DFT results

r2SCAN meta-GGA gives Li2AuSn [F-43m] (in the unit cell of Li2CuSn) a near-Fermi-level density of states (DOS, window half-width ≈ 0.2 eV) of 0.223 states/eV per atom and an average Fermi velocity of 11.54 10⁵ m/s.

WC gives half-Heusler MgAgSb a near-Fermi-level density of states (DOS, window half-width ≈ 0.2 eV) of 0.160 states/eV per atom and an average Fermi velocity of 7.148 10⁵ m/s.

DFT (PBE) gives Ru3Cu [P-6m2] a near-Fermi-level density of states (DOS, window half-width ≈ 0.2 eV) of 0.749 states/eV per atom and an average Fermi velocity of 5.023 10⁵ m/s.

DFT (PBE) predicts that W2Mo [P-3m1] has a near-Fermi-level density of states (DOS, window half-width ≈ 0.2 eV) of 0.502 states/eV per atom and an average Fermi velocity of 7.730 10⁵ m/s.

Experiment gives HfN (Fm-3m) a plasma energy of 8.01 eV (film, 295 K, Drude-Lorentz fit to published optical spectra). RPBE predicts that rock-salt HfN [Fm-3m] has a near-Fermi-level density of states (DOS, window half-width ≈ 0.2 eV) of 0.317 states/eV per atom, an average Fermi velocity of 10.51 10⁵ m/s, a Drude plasma energy ħω_p averaged over directions of 9.020 eV and a product of resistivity and electron mean free path, averaged over directions of 6.694 10⁻¹⁶ Ω m².

DFT-LDA gives D022 TiAl3 [I4/mmm] a near-Fermi-level density of states (DOS, window half-width ≈ 0.2 eV) of 0.436 states/eV per atom and an average Fermi velocity of 4.581 10⁵ m/s.

WC gives LiCu2Zn [Fm-3m] a near-Fermi-level density of states (DOS, window half-width ≈ 0.2 eV) of 0.288 states/eV per atom and an average Fermi velocity of 10.97 10⁵ m/s.

Measurements on ZrB2 (AlB2 type (C32), P6/mmm) at ambient pressure find a Young's modulus of 489 GPa (ceramic, 99.8% dense). Measurements on ZrB2 (P6/mmm) at ambient pressure find a shear modulus of 231.7 GPa (single crystal, 300 K, rectangular parallelepiped resonance), a C11 of 567.8 GPa (single crystal, 300 K), a C12 of 56.9 GPa (single crystal, 300 K) and a C13 of 120.5 GPa (single crystal, 300 K). DFT (PBEsol) predicts that AlB2-type ZrB2 [P6/mmm] (under 5 GPa) has a near-Fermi-level density of states (DOS, window half-width ≈ 0.2 eV) of 0.101 states/eV per atom, a shear modulus (VRH average) of 254.5 GPa, an E_Hill of 581.0 GPa, an elastic constant C11 of 618.4 GPa, an elastic constant C12 of 66.90 GPa and an elastic constant C13 of 145.2 GPa.

LDA+SOC gives SrPt2 [Fd-3m] a near-Fermi-level density of states (DOS, window half-width ≈ 0.2 eV) of 0.677 states/eV per atom.

DFT (PBE) predicts that rock-salt ZrC [Fm-3m] (+3% [110] uniaxial strain, lateral dimensions fixed) has a near-Fermi-level density of states (DOS, window half-width ≈ 0.2 eV) of 0.154 states/eV per atom, an average Fermi velocity of 5.403 10⁵ m/s, a Drude plasma energy ħω_p averaged over directions of 3.184 eV, a product of resistivity and electron mean free path, averaged over directions of 31.13 10⁻¹⁶ Ω m², a strain energy of 15.13 meV atom⁻¹ and a σ (uniaxial, tension positive) of 11.89 GPa.

DFT (PBEsol) gives CdAu3 [Pm-3m] a near-Fermi-level density of states (DOS, window half-width ≈ 0.2 eV) of 0.303 states/eV per atom, an average Fermi velocity of 11.85 10⁵ m/s, a shear modulus (VRH average) of 23.70 GPa, an E_Hill of 67.50 GPa, an elastic constant C11 of 166.3 GPa and an elastic constant C12 of 138.4 GPa.

DFT (PBEsol) predicts that L21 ScPd2Al has a near-Fermi-level density of states (DOS, window half-width ≈ 0.2 eV) of 0.472 states/eV per atom, an average Fermi velocity of 6.359 10⁵ m/s, a shear modulus (VRH average) of 42.20 GPa, an E_Hill of 115.5 GPa, an elastic constant C11 of 180.7 GPa and an elastic constant C12 of 128.0 GPa.